Simulation summary

kesterite CZGS [I-4, no. 82] | LDA | computed widest gap near the Fermi level 0.550 eV | computed gap between filled and empty levels 0.550 eV [lab value: band gap 2.25 eV (single crystal, spectroscopic ellipsometry at room temperature)]
Au3Ga2Al, (001)-oriented film, approximately 10 Å in thickness, {001}-oriented in the parent tetragonal frame, silver in place of the outermost gold | HSE06 | computed band gap 0.00 eV
wurtzite-derived Mg2SbN3(1 0 0) surface, slab thickness = 10.3 Å | PBEsol | electron affinity 3.44 eV
rhombohedral RbScTe2 [R3m, no. 160], Sb_Te (site 2 of 2), site fraction 1/14 | r²SCAN | lattice constant a 4.293 Å | lattice constant c 25.83 Å | mean distance from the doped site to its 3 nearest neighbours 2.933 Å | change in volume per atom -0.476 %
monoclinic Gd2SCl4(0 0 1) surface [C2/c, no. 15], slab thickness = 10.3 Å | MACE-MPA-0 (machine-learned potential) | surface energy 0.51 J/m²
hexagonal Sc2Co3Pt [P6_3/mmc, no. 194], Sc_Co⁰, cell size N_atoms = 36 | PBEsol | mean outward shift of the defect site's first shell of neighbours 0.077 Å | largest shift of a host atom 0.122 Å
Mg2Zn2Al [P4/mbm], (100) surface, 16.5 Å film | PBEsol | work function 3.79 eV
Ta2NbP3, (10-10)-oriented film, film thickness ca. 10 Å, Miller–Bravais indices {11-20} in the hexagonal parent, Mo substitution at the outermost Ta positions | r²SCAN | density of states within about 0.2 eV of the Fermi level 0.596 states/eV per atom
tetragonal MoCo2Pt(1 0 0) surface [I-4m2, no. 119], slab thickness = 5.5 Å | r²SCAN | net magnetic moment 0.94 μB per atom
orthorhombic Ta4Ni3 [Cmmm, no. 65], Ni_Ta⁰ (14-fold site), cell size N_atoms = 28 | GAM | density of states within about 0.4 eV of the Fermi level 0.939 states/eV per atom
tetragonal Pt5Cu(1 1 0) surface [P4/mmm, no. 123], slab thickness = 7.8 Å | vdW-DF3-opt2 | work function 5.82 eV
orthorhombic ordered Si0.5Sn0.5 [Fmmm, no. 69] | mBEEF | density of states within about 0.4 eV of the Fermi level 0.083 states/eV per atom
tetragonal Sc5GaTe4 [I4/m, no. 87] | MACE-MPA-0 (machine-learned potential) | formation energy -1.06 eV per atom
hexagonal Ca5Bi3O12 [P-62m, no. 189] | r²SCAN | lattice constant a 9.693 Å | lattice constant c 3.401 Å
monoclinic MnCo4Ni2 [Cm, no. 8] | MGGAC | computed band gap 0.00 eV
tetragonal Cu2CdSnTe4 [I-42m, no. 121], Mn_Cu, 10% Mn doping | HSE06 | computed widest gap near the Fermi level 0.394 eV | net spin moment of the cell 4.001 μB | largest spin moment on one atom 4.439 μB